Simulation summary

| crystal | symmetry | case | functional | remark | result | expt. |
|---|---|---|---|---|---|---|
| orthorhombic barium titanate | - | - | DFT (LDA) | - | lattice parameter a 3.923 angstrom; lattice parameter b 5.588 angstrom; unit-cell edge length c 5.598 angstrom; ρ 6.311 g/cc; ⟨dNN⟩ 2.064 angstrom; minimum distance from Ti to its nearest neighbors 1.874 angstrom | a = 3.99, b = 5.669, c = 5.682 Å (diffraction, on the paper's own axes); BaTiO3 (P4mm): density = 6 g/cm³ (300 K) |
| GePdPtSi | Pm, no. 6 | - | PET-OMat-S (machine-learned potential) | without LO-TO splitting | highest-frequency Γ mode without LO–TO splitting 358 cm^-1 | - |
| ordered Si₀.₂₅Ge₀.₇₅O₂ | C2, no. 5 | - | GLLB-SC | - | theoretical E_gap 6.58 eV | - |
| chalcopyrite magnesium silicon arsenide | I-42d, no. 122 | - | SevenNet-l3i5 (machine-learned potential) | - | lowest optical phonon frequency at Γ (imaginary shown as negative) 71.66 cm^-1 | - |
| M'-lutetium tantalate | - | pressurized to 5 GPa | PET-OMat-S (machine-learned potential) | - | average volume per atom 11.6 Å3/atom | LuTaO4 (P2/c) at ambient pressure: volume = 11.92 Å³/atom (diffraction) |
| Ag₂GaTe₄V | I-4, no. 82 | [001] axis strained uniaxially by +2% | SevenNet-0 (machine-learned potential) | - | average volume per atom 31.5 Å3/atom | - |
| Cr₂CuS₄Sc | P4/mmm, no. 123 | - | RPBE | - | theoretical E_gap 0.00 eV | - |
| ordered YIn₁.₅Al₀.₅N₃ | Cm, no. 8 | - | PET-OMAD-S (machine-learned potential) | - | lowest optical phonon frequency at Γ (imaginary shown as negative) -96.29 cm^-1 | - |
| zirconium molybdate (ZrMo₂O₈) | - | ultrathin sheet | DFT (PBE) | - | CBM depth below vacuum 5.57 eV | - |
| GeNi₃PdSi₃ | Pm, no. 6 | - | DFT (r2SCAN) | - | average volume per atom 13.0 Å3/atom | - |
| ordered W₀.₅Mo₀.₅SSe | P-3m1, no. 164 | [1-100] axis strained uniaxially by -0.5% | PET-MAD-S 1.6+D3(BJ) (machine-learned potential) | - | average volume per atom 19.2 Å3/atom | - |
| W4Ag3 | Fmm2 | -1.5% uniaxial strain along [001] | SevenNet-l3i5 (machine-learned potential) | - | average volume per atom 16.7 Å3/atom | - |
| TaGa2 | P6/mmm | - | SCAN | - | average volume per atom 15.6 Å3/atom | - |
| BiSr₂ | I4/mmm, no. 139 | - | DFT (PBE) | - | average volume per atom 40.0 Å3/atom | volume = 36.98 Å³/atom (diffraction) |
| calcium magnesium metasilicate diopside | - | (001) in-plane biaxial strain of +2%, no out-of-plane cell relaxation | rigid-ion Morse (force field) | - | E_strain 6.302 meV per atom; avg. in-plane stress (+ = tension) 4.202 GPa | - |
| CrS₂Se₂Ta | P3m1, no. 156 | - | rev-vdW-DF2 | - | N(E) within ~0.2 eV of EF 0.512 states/eV per atom | - |
| Al₃Co₂NbTi₂ | Pmm2, no. 25 | [100] axis strained uniaxially by -1.2% | DFT (PBE) | - | average volume per atom 14.6 Å3/atom | - |
| ordered Ba₀.₅Ca₀.₅TiO₃ | P4mm, no. 99 | (001) in-plane biaxial strain of +2% | DFT (PBE) | - | E_strain 5.481 meV per atom; avg. in-plane stress (+ = tension) 3.728 GPa | - |
| Fe2CoPtB2 | Cm | - | SevenNet-0 (machine-learned potential) | - | enthalpy of formation -0.24 eV per atom | - |
| A15 CoV₃ | - | - | MEAM (force field) | - | average volume per atom 12.9 Å3/atom | - |
| AlMoPt₂ | Pmm2, no. 25 | - | r2SCAN+SOC | - | N(E) within ~0.2 eV of EF 0.540 states/eV per atom; mean Fermi velocity ⟨vF⟩ 3.517 10⁵ m/s | - |
| O₉TeW₂ | P-3m1, no. 164 | - | DFT (PBE) | doubtful: it includes the strain energy of another functional's geometry | enthalpy of formation -1.63 eV per atom | - |
| potassium arsenite (KAsO₂) | Pbcm, no. 57 | (100) in-plane biaxial strain of +1% | DFT (PBEsol) | - | average volume per atom 18.2 Å3/atom | unstrained KAsO2 (Pbcm): volume = 18.03 Å³/atom (diffraction) |
| ordered Cs₀.₅Li₀.₅TaO₃ | Fm-3m, no. 225 | - | DFT (PBE) | doubtful: it includes the strain energy of another functional's geometry | enthalpy of formation -2.44 eV per atom | - |